With PET-OMat-S (machine-learned potential), we obtain for CoNiB2 (Amm2) a volume per atom of 7.9 Å³/atom.
Calculations on SnGe4SiN8 (R3m) with r2SCAN yield a minimum optical phonon frequency ω_min at the Γ point (imaginary modes negative) of 123.8 cm⁻¹, a Tr(κL)/3 at 300 K of 27.03 W/(m·K), a lattice contribution to the thermal conductivity normal to the c axis at 300 K of 26.61 W/(m·K), a c-axis lattice thermal conductivity at 300 K of 27.87 W/(m·K) and a direction-averaged lattice contribution to the thermal conductivity at 300 K with every element isotopically pure of 28.19 W/(m·K).
Calculations on Pb4AsSbBr2 (P2/m) with PET-OMat-S (machine-learned potential) yield a modulus of rigidity (Hill average) of 14.99 GPa, an E_VRH of 39.06 GPa, an isotropic Poisson ratio (VRH) of 0.303, a polycrystalline longitudinal elastic wave velocity vl of 2.675 km/s, a polycrystalline shear wave velocity of 1.422 km/s and an elastic Debye temperature θD of 147.2 K.
With r2SCAN, we obtain for K4Pd2SO5 (Cm) (remark: doubtful) a harmonic mean of the directional hole effective masses of 2.003 m_0.
Calculations on MnCo2 (Fd-3m) with LDA yield a net magnetization of 1.96 μ_B/atom.
Calculations on Zr2AuCu (P4/mmm) with PBEsol yield a volume per atom of 18.1 Å³/atom.
Calculations on NiCu3Al2 (P-3m1) with EAM (force field) yield a volume per atom of 13.4 Å³/atom.
Calculations on TaNb2 (Cmcm) with PBEsol yield a minimum optical phonon frequency ω_min at the Γ point (imaginary modes negative) of 96.77 cm⁻¹.
With SevenNet-0+D3(BJ) (machine-learned potential), we obtain for SrCaI4 (P2/m) (+2% (100) biaxial strain) a volume per atom of 42.4 Å³/atom.
Calculations on Mg3ZnCd (Imm2) with rMS-RPBEl yield a volume per atom of 21.4 Å³/atom.
Calculations on Fr2CsK3Br6 (C2/m) with r2SCAN+D4+SOC yield a computed lowest direct bandgap of 4.490 eV.
Calculations on BaSrAuSb (F-43m) with LDA yield a single-crystal elastic constant C44 of 17.93 GPa, an isotropic Poisson ratio (VRH) of 0.296, a polycrystalline longitudinal elastic wave velocity vl of 3.126 km/s, a polycrystalline shear wave velocity of 1.684 km/s and an elastic Debye temperature θD of 179.4 K.
With PBEsol, we obtain for B3As2Sb (Imm2) (+2.4% (010) biaxial strain) a minimum optical phonon frequency ω_min at the Γ point (imaginary modes negative) of 138.0 cm⁻¹.
With r2SCAN-L, we obtain for WAl (P4/nmm) a computed band gap Eg of 0.00 eV.
Calculations on TiNiCu (Cmcm) with AM05 yield a DOS within ~0.2 eV of EF of 0.938 states/eV per atom.
Calculations on As4O2S2TeSe (Cm) with LMBJ yield a computed lowest direct bandgap of 1.555 eV.
Calculations on YHfAs (P4/nmm) with r2SCAN-L yield a formation enthalpy of -0.96 eV per atom.
Calculations on CaTiNiAs2 (I-4m2) with PET-OMat-S (machine-learned potential) yield a single-crystal elastic constant C44 of 12.80 GPa, an isotropic Poisson ratio (VRH) of 0.368, a polycrystalline longitudinal elastic wave velocity vl of 4.243 km/s, a polycrystalline shear wave velocity of 1.941 km/s and an elastic Debye temperature θD of 243.1 K.
Calculations on Ga2Al3As5 (Cm) (-0.8% uniaxial strain along [100]) with PBEsol yield an E(ε) − E(0) of 0.559 meV atom⁻¹ and a tension-positive uniaxial stress of -0.984 GPa.
Calculations on zinc indate (ZnIn2O4) (R3m) with HSEsol yield a computed lowest direct bandgap of 2.101 eV.
Calculations on SrAg2S2 (P-3m1) with SCAN yield a volume per atom of 22.1 Å³/atom.
Calculations on Hg3SSe2 (Cc) with Stillinger-Weber (force field) yield a modulus of rigidity (Hill average) of 20.43 GPa, an E_VRH of 54.72 GPa, a maximum phonon frequency at Γ (simulation cell) of 336.9 cm⁻¹, an isotropic Poisson ratio (VRH) of 0.339, a polycrystalline longitudinal elastic wave velocity vl of 3.220 km/s and a polycrystalline shear wave velocity of 1.589 km/s.
With PBEsol, we obtain for Mg2Sc2Cu3Zn (P-4m2) a formation enthalpy of -0.23 eV per atom.
Calculations on TiRuAl2 (P4/mmm) with LDA yield a volume per atom of 14.3 Å³/atom.
With HSE06, we obtain for lead dibromide (PbBr2) (P3m1) a computed band gap Eg of 3.45 eV. When PbBr2 (Pnma) is measured, the band gap is 4.1 eV (8 K, two-photon excitation spectroscopy).
Calculations on Sn3Si5 (R3m) with SCAN (remark: doubtful: it includes the strain energy of another functional's geometry) yield a formation enthalpy of 0.19 eV per atom.
With r2SCAN, we obtain for wolframite-type ScTaO4 (P2/c) (+1% uniaxial strain along [100]) (remark: without LO-TO splitting) a highest optical phonon frequency at Γ of 827 cm⁻¹.
Calculations on Ti2NbTe2 (I4/mmm) with r2SCAN+D3(BJ) (remark: without LO-TO splitting) yield a highest optical phonon frequency at Γ of 260 cm⁻¹.
Calculations on PtPd2Cu (Cmmm) with PBEsol yield a minimum optical phonon frequency ω_min at the Γ point (imaginary modes negative) of 87.02 cm⁻¹, a λep of 0.240 and a conduction-electron mean free path at 300 K of 11.20 nm.
With PBEsol, we obtain for SrMgAg2In2 (P-3m1) (under +3% shear between [1-100] and [0001]) a minimum optical phonon frequency ω_min at the Γ point (imaginary modes negative) of 50.97 cm⁻¹.
With r2SCAN, we obtain for HfIn (P21/m) (in the NbIn lattice) a DOS within ~0.2 eV of EF of 0.755 states/eV per atom, a mean Fermi speed of 3.522 10⁵ m/s, an isotropically averaged Drude plasma energy of 3.985 eV and a product of resistivity and electron mean free path, averaged over directions of 12.77 10⁻¹⁶ Ω m².
Calculations on Cd2HgSe3 (Cc) (-1.5% (001) biaxial strain) with r2SCAN yield a computed band gap Eg of 0.43 eV.